* HgGaSbTe in R3m: HSE computed band gap 0.15 eV
* NaH$_8$BC$_4$O$_4$ in #15: HSE computed band gap 6.17 eV
* InCdAgS$_3$ in #9: HSE computed band gap 1.67 eV
* CdAg$_6$Cl$_8$ in #225: HSE computed band gap 2.59 eV
* CuMg$_2$Sc in #139: r²SCAN computed band gap 0.00 eV
* In$_5$LiS$_8$ in #216: r²SCAN computed band gap 1.18 eV
* Zn$_{26}$PbO$_{27}$ in #216: HSE computed band gap 1.58 eV
* AuAsSe in #62: HSE computed band gap 0.00 eV
* Ba2HoAsO6 in Fm-3m: HSE (remark: 4f levels left out) computed band gap 5.30 eV
* Ga$_5$AgSe$_8$ in #111: DD-RSH-CAM with spin-orbit coupling computed band gap 1.83 eV
* K3AgSn3Se8 in P4/nbm: HSE computed band gap 2.04 eV [experimental value: band gap 1.8 eV]
* indium(III) nitride: HSE computed band gap 0.67 eV [experimental value: band gap 0.7 eV (photoluminescence)]